monoclinic TaMo3N4 in P2/m, +2.25% uniaxial strain along [001] by revTPSS => calculated band gap 0.00 eV
hexagonal InGaAl2N4 in P-6m2, at 6 GPa by HSE06@PBE => calculated band gap 2.68 eV
monoclinic LaYTa2O8 in P2, +4.5% shear strain between [010] and [100] by HSE06@PBE => calculated band gap 5.87 eV
rhombohedral AgBiSe2 (silver bismuth selenide) in R-3m by PBE0 => calculated band gap 2.22 eV; vs experimental value: AgBiSe2 (P-3m1): band gap 0.6 eV (at an unstated temperature)
hexagonal Ti3Co3GeSi2 in P-62m by PW91 => calculated band gap 0.00 eV
monoclinic ZnMnTe2 in Cm, on the lattice of CdMnTe2 by PBE+U => calculated band gap 0.94 eV; vs experimental value: unstrained ZnMnTe2 (alloy, F-43m): optical gap 2.0 eV (UV-vis-NIR absorption edge)
In2Te3 (indium(III) telluride), free-standing 2D crystal by PBE+D4 => calculated band gap 0.00 eV
WMoO4 in P-6m2, -3% biaxial strain in the (0001) plane, other dimensions held by HSE06@PBE => calculated band gap 2.00 eV
tetragonal Ba2ZrSnO6 in P4/mmm, on the lattice of Ba2TiSnO6 by DFT (LDA) => calculated band gap 3.16 eV; vs experimental value: unstrained BaZr0.5Sn0.5O3 (alloy, Pm-3m): band gap 4.2 eV (UV-vis diffuse reflectance at room temperature)
tetragonal ZrGeO4 (zirconium germanate) in P4/mmm by DFT (PBE) => calculated band gap 0.00 eV
NaLiPNbS6 in R3 by DFT (r2SCAN) => calculated band gap 0.89 eV
trigonal HfSSe in P3m1 by GW (G₀W₀@PBE) => calculated band gap 1.28 eV